Computed values

Within r2SCAN meta-GGA, orthorhombic Cu2FeSiSe4 in Fmm2 is found to have a largest on-site spin moment of 3.272 Bohr magnetons.

Within r²SCAN0, orthorhombic MnO in Cmc2_1 (-3% biaxial strain in the (001) plane, other dimensions held) is found to have a largest on-site spin moment of 4.199 Bohr magnetons, an energy relative to the unstrained structure of 20.71 meV atom⁻¹ and an average of the two in-plane principal stresses (tension taken as positive) of -8.836 GPa. In experiments on unstrained MnO (Fm-3m), the ordered moment is 5 μB (for Mn, neutron diffraction).

Within r2SCAN meta-GGA, cubic TiNi3 in Pm-3m (on the lattice of TiIr3) is found to have a largest on-site spin moment of 0.000 Bohr magnetons.

monoclinic MoBr3 in C2/m was studied in vdW-DF-cx, where its largest on-site spin moment equals 2.367 Bohr magnetons.

Within r²SCAN+rVV10, rhombohedral MnSiO3 in R-3 (+1.6% biaxial strain in the (0001) plane) is found to have a largest on-site spin moment of 4.503 Bohr magnetons.

corundum-type V2O3 in R-3c was studied in PBEsol+SOC, where its largest on-site spin moment equals 1.147 Bohr magnetons and its maximum on-site orbital magnetic moment (absolute value) equals 0.029 Bohr magnetons. Measurements on it find an ordered moment of 1.2 μB (for V).

Within r²SCAN+rVV10, triclinic CuV2O6 in P-1 (-1% uniaxial strain along [001]) is found to have a largest on-site spin moment of 0.676 Bohr magnetons. In experiments on CuV2O6 (P-1), the ordered moment is 0.72 μB (for Cu, assuming one of two possible magnetic structures, extrapolated to 0 K, by neutron diffraction, on a powder).

cubic NiZrF6 in Fm-3m (+1.5% biaxial strain in the (001) plane, other dimensions held) was studied in HSE06 hybrid DFT, where its largest on-site spin moment equals 1.827 Bohr magnetons, its energy relative to the unstrained structure equals 5.022 meV atom⁻¹ and its average of the two in-plane principal stresses (tension taken as positive) equals 3.161 GPa.